{"formula": "Al4PAs2Sb", "sg": "Pmm2", "xc": "PET-OMAD-S (machine-learned potential)", "θ_D from elastic constants [K]": 357.4}
{"formula": "InGaAsSb", "sg": "Cm", "case": "+3% biaxial strain in the (010) plane", "xc": "PET-OMat-S (machine-learned potential)", "average volume per atom [Å3/atom]": 31}
{"formula": "sodium antimonide (Na3Sb)", "sg": "No. 25", "xc": "DFT-LDA", "average volume per atom [Å3/atom]": 27, "expt.": "Na3Sb (P63/mmc): volume 29.48 Å³/atom (diffraction)"}
{"formula": "GaSbO4", "sg": "P3121", "xc": "DFT-LDA", "remark": "doubtful", "direction-averaged hole mass m_h (harmonic mean) [m_e]": 3.500}